Computed values

Formula & Space group & Case & Method & Remark & Result & measured \\
\hline
Ni2Al & P-3m1 & +1.5% uniaxial strain along [11-20] & DFT (PBEsol) & - & density of states within about 0.2 eV of the Fermi level 0.555 states/eV per atom; energy relative to the unstrained cell 0.277 meV/atom; uniaxial stress, positive in tension 0.452 GPa & - \\
hexagonal GeSi2C3 & P63mc & on the lattice of SnSi2C3 & r2SCAN meta-GGA & - & mean distance to the nearest neighbour 1.972 Å; mean distance from the Ge site to its 4 nearest neighbours 2.027 Å & - \\
La2Ti2O7 pyrochlore & - & +1% biaxial strain in the (110) plane & r2SCAN meta-GGA & - & volume 13.1 Å³/atom & unstrained La2Ti2O7 (P21): volume = 12.65 Å³/atom (diffraction) \\
monoclinic Mg2MnSe3 & C2/m & +1% biaxial strain in the (100) plane & DFT-LDA & - & largest spin moment on one atom 4.589 μB & - \\
trigonal Ge2As2Te5 & P-3m1 & -3% biaxial strain in the (0001) plane, other dimensions held & MS2 & - & computed band gap 0.00 eV & - \\
orthorhombic ordered KCl0.6Br0.4 & Immm & - & DFT (PBEsol) & - & computed smallest direct gap 4.538 eV & - \\
rhombohedral Nb5Al2C3 & R-3m & +0.75% biaxial strain in the (0001) plane & DFT (PBEsol) & - & density of states within about 0.2 eV of the Fermi level 0.320 states/eV per atom; mean in-plane stress, positive in tension 2.824 GPa & - \\
rhombohedral Pb2SnHfO6 & R3m & - & r²SCAN+rVV10 & doubtful: it includes the strain energy of another functional's geometry & energy relative to the P4/mmm structure -30.29 meV/atom & - \\
cubic Cs2SiF6 & Fm-3m & on the lattice of Tl2SiF6 & SCAN & - & computed smallest direct gap 8.824 eV & - \\
pyrochlore Bi2Sn2O7 & - & +1.5% biaxial strain in the (001) plane & DFT (PBEsol) & - & density 8.345 g/cm³; mean distance to the nearest neighbour 2.146 Å; shortest distance from Sn to its first shell of neighbours 2.079 Å; longest distance from Sn to its first shell of neighbours 2.093 Å; strain normal to the (001) plane -1.247 % & - \\
SnSSe & - & sheet, +3% biaxial strain in its plane & PBE+D3(BJ) & - & electron affinity 5.41 eV & - \\
tetragonal ScGaAl2P4 & P4/mmm & +3% biaxial strain in the (001) plane & PBE+D2 & - & density of states within about 0.2 eV of the Fermi level 0.286 states/eV per atom & - \\
trigonal Fe2Ni & P-3m1 & +2% biaxial strain in the (0001) plane & DFT-LDA & - & density of states within about 0.2 eV of the Fermi level 1.098 states/eV per atom; mean Fermi velocity 2.726 10⁵ m/s; spin polarisation near the Fermi level -67.98 %; largest spin moment on one atom 2.565 μB & - \\
Ga5AlN6 & Cm & at 7.5 GPa & DFT (PBE) & - & lattice constant a 11.65 Å; lattice constant b 3.162 Å; lattice constant c 7.512 Å; density 5.717 g/cm³; mean distance to the nearest neighbour 1.920 Å; shortest distance from Ga to its first shell of neighbours 1.932 Å & - \\
monoclinic ordered Ga0.75Al0.25N & Cm & +1.2% uniaxial strain along [001] & HSE06@PBE & - & computed band gap 3.66 eV & Ga0.75Al0.25N (alloy, P63mc): band gap = 3.95 eV (film, 106 nm, 300 K, spectroscopic ellipsometry) \\
Zr3P2S3 & P-62m & - & DFT (PBEsol) & - & volume 19.1 Å³/atom & - \\
orthorhombic Y3ScGa2N6 & Pmmm & on the lattice of Y3ScIn2N6 & DFT (PBEsol) & - & density of states within about 0.4 eV of the Fermi level 0.120 states/eV per atom & - \\
hexagonal TiSiC2 & P63mc & - & DFT (PBEsol) & - & computed band gap 0.82 eV & - \\
cubic NaCsGeH6 & F-43m & - & PET-MAD-S 1.6 (machine-learned potential) & without LO-TO splitting & highest zone-center phonon 1721 cm-1 & - \\
cubic GeSb & F-43m & - & r2SCAN meta-GGA & - & computed band gap 0.00 eV & - \\
cubic Cs2LiBiBr6 & Fm-3m & - & DFT (PBEsol) & - & static dielectric constant 16.4 & - \\
monoclinic SrC2N2S2 & C2/c & - & r2SCAN meta-GGA & - & volume 19.2 Å³/atom & volume = 19.12 Å³/atom (diffraction) \\
orthorhombic TaW2MoC4 & Amm2 & on the lattice of TaW2MoN4 & r2SCAN meta-GGA & - & mean distance to the nearest neighbour 2.192 Å; mean distance from the C site to its 6 nearest neighbours 2.201 Å & - \\
rhombohedral ScGaAs2 & R-3m & - & DFT (PBEsol) & - & density 5.632 g/cm³; mean distance to the nearest neighbour 2.674 Å; lattice constant a 3.751 Å; lattice constant c 19.20 Å; mean distance from the As site to its 6 nearest neighbours 2.693 Å & - \\
rhombohedral ordered Cd0.5Zn0.5Se0.5Te0.5 & R3m & - & DFT (PBEsol) & without LO-TO splitting & highest zone-center phonon 194 cm-1 & - \\
rhombohedral ordered GaP0.2As0.4Sb0.4 & R3m & - & DFT (PBE) & - & lattice constant a 4.163 Å; lattice constant c 51.08 Å; density 5.023 g/cm³; mean distance to the nearest neighbour 2.496 Å; shortest distance from As to its first shell of neighbours 2.481 Å; longest distance from As to its first shell of neighbours 2.532 Å & - \\
WSeTe & P-6m2 & +0.5% biaxial strain in the (0001) plane & rev-vdW-DF2 & - & energy relative to the unstrained cell 0.634 meV/atom; mean in-plane stress, positive in tension 0.925 GPa & - \\
MgHg2PbS4 & P3m1 & - & HSE06@PBE & - & computed smallest direct gap 1.346 eV & - \\
rhombohedral ordered InTe0.5S0.5 & R-3m & at 1.5 GPa & DFT (PBE) & - & volume 26.1 Å³/atom & - \\
NaF2 & - & sheet & DFT-LDA & - & computed band gap 0.00 eV & - \\
orthorhombic ordered In0.25Ga0.75N & Amm2 & -1% biaxial strain in the (010) plane & HSE06@PBE & - & computed smallest direct gap 1.778 eV & In0.25Ga0.75N (alloy, wurtzite, P63mc): band gap = 2.71 eV (film, spectroscopic ellipsometry) \\
trigonal KAgCl2 & P-3m1 & - & r2SCAN meta-GGA & - & formation energy -1.37 eV/atom & - \\